Q: What does GGA-PBE give for hexagonal antiperovskite Ba3NSb [P63/mmc] (remark: doubtful)?
A: The lattice constant c is 6.698 Å and the mean distance to the nearest neighbour is 2.910 Å.
In experiments on Ba3NSb (P63/mmc), a = 7.533, c = 6.644 Å (Guinier powder XRD).

Task: estimate the GGA-PBE result for Ge substituting for P in InAlP2 [P-4m2] (25% Ge).
Answer: lattice constant c 6.028 Å, mean distance from the doped site to its 4 nearest neighbours 2.585 Å and change in volume per atom 3.558 %

Task: estimate the GGA-PBEsol result for Cl substituting for O (next to 2 Zr) in Ba2HfZrO6 [P4/mmm] (1 in 18).
Answer: lattice constant c 8.352 Å, mean distance from the doped site to its 2 nearest neighbours 2.472 Å and change in volume per atom 3.490 %

Task: estimate the PBE+D3(BJ) result for silicon at the antimony position (Si_{Sb}) in SnBi2Sb2Te7 [P-3m1, No. 164] (25% Si) (remark: doubtful: the result may have an error that comes from the set-up or the analysis).
Answer: lattice constant c 23.71 Å, mean distance from the doped site to its 6 nearest neighbours 2.993 Å and change in volume per atom -1.808 %

Task: estimate the PBE+D3(BJ) result for phosphorus at the tellurium position (P_{Te}) (6-fold site) in pilsenite (Bi4Te3) (16.7% P) (remark: doubtful).
Answer: lattice constant c 41.61 Å

Task: estimate the GGA-PBEsol result for lithium hydride [R-3m, No. 166] (under -2.4% of biaxial strain in the (111) plane) (remark: doubtful).
Answer: lattice constant c 6.972 Å

Q: What does DFT-LDA give for tin at the bismuth position (Sn_{Bi}) in CdGeBi2 [P-4m2, No. 115] (25% Sn)?
A: The lattice constant c is 5.823 Å, the mean distance from the doped site to its 4 nearest neighbours is 2.968 Å and the change in volume per atom is -2.848 %.

Q: What does GGA-PBEsol give for Cl substituting for O (next to 2 Pb) in Ruddlesden-Popper Ba2PbO4 [I4/mmm] (25% Cl)?
A: The lattice constant c is 13.78 Å, the mean distance from the doped site to its 2 nearest neighbours is 2.592 Å and the change in volume per atom is 28.31 %.

Task: estimate the DFT-LDA result for mercury at the gold position (Hg_{Au}) in AuCuO [Cmme, No. 67] (1 in 8).
Answer: lattice constant c 4.317 Å and mean distance from the doped site to its 2 nearest neighbours 2.482 Å

Task: estimate the GGA-PBEsol result for zirconium at the scandium position (Zr_{Sc}) (site 1 of 2) in YScAl2N4 [C2, No. 5] (1 in 4).
Answer: lattice constant c 5.370 Å and mean distance from the doped site to its 6 nearest neighbours 2.203 Å

Task: estimate the r2SCAN+D3(BJ) result for a substitutional iodine dopant (I_{Te}) in t-tellurium (11.1% I) (remark: doubtful: the cells may differ in a second way, such as a distortion that only some of them made, so their differences needn't come from the stated change).
Answer: lattice constant c 5.865 Å, mean distance from the doped site to its 2 nearest neighbours 3.250 Å and change in volume per atom 1.658 %

Task: estimate the GGA-PBE result for Zr substituting for Hf (site 1 of 2) in Hf3Ti2N5 [R-3m] (16.7% Zr) (remark: doubtful).
Answer: lattice constant c 38.30 Å

Task: estimate the PBE+D3(BJ) result for selenium at the bromine position (Se_{Br}) in CuBrI [P-4m2, No. 115] (1 in 8) (remark: doubtful).
Answer: lattice constant c 11.47 Å

Task: estimate the rev-vdW-DF2 result for O1-nickel dioxide (remark: doubtful).
Answer: lattice constant c 4.307 Å

Task: estimate the r²SCAN result for Sb substituting for Bi in rhombohedral Bi [R-3m] (3.12% Sb) (remark: doubtful: differences from other cells or methods may come from unequal k-meshes, smearings or other settings).
Answer: lattice constant c 12.43 Å and change in volume per atom 0.019 %

Task: estimate the rVV10 result for graphite (carbon) [P63/mmc, No. 194] (remark: doubtful).
Answer: lattice constant c 6.764 Å
Experiment gives it a = 2.46, c = 6.71 Å (graphite, pyrolytic graphite).

Q: What does GGA-PBE give for silicon at the indium position (Si_{In}) (next to 1 As and 3 P) in ordered InP0.5As0.5 [R3m, No. 160] (1 in 14) (remark: doubtful)?
A: The lattice constant c is 20.96 Å and the change in volume per atom is -1.531 %.

Task: estimate the GGA-PBEsol result for tetragonal barium titanate [P4mm, No. 99] (remark: doubtful).
Answer: lattice constant c 4.069 Å
Measurements on it find a = 3.992, c = 4.032 Å (tetragonal perovskite).

Q: What does DFT-LDA give for nitrogen at the oxygen position (N_{O}) (site 3 of 10) in TaNb2VO10 [Pm, No. 6] (10% N) (remark: doubtful)?
A: The lattice constant c is 12.63 Å.

Q: What does GGA-PBEsol give for indium antimonide [I-4m2, No. 119] (under +1.5% of biaxial strain in the (001) plane) (remark: doubtful)?
A: The lattice constant c is 6.441 Å.

Task: estimate the GGA-PBEsol result for nickel at the ruthenium position (Ni_{Ru}) in RuCoSi [P-62m, No. 189] (16.7% Ni).
Answer: lattice constant c 2.709 Å, mean distance from the doped site to its 12 nearest neighbours 2.518 Å and change in volume per atom -2.608 %

Task: estimate the GGA-PBEsol result for tetragonal lead titanate (remark: doubtful).
Answer: lattice constant c 4.189 Å
In the lab, it shows a = 3.904, c = 4.157 Å (295 K, experimental ambient value quoted from Joseph et al.).

Task: estimate the GGA-PBEsol result for S substituting for P in BaPd2PAs [P4/mmm] (25% S) (remark: doubtful).
Answer: lattice constant c 11.52 Å

Q: What does r²SCAN give for antimony at the silicon position (Sb_{Si}) (site 3 of 4) in LaTi3Si4 [Pm, No. 6] (25% Sb) (remark: doubtful)?
A: The lattice constant c is 7.275 Å and the change in volume per atom is 6.366 %.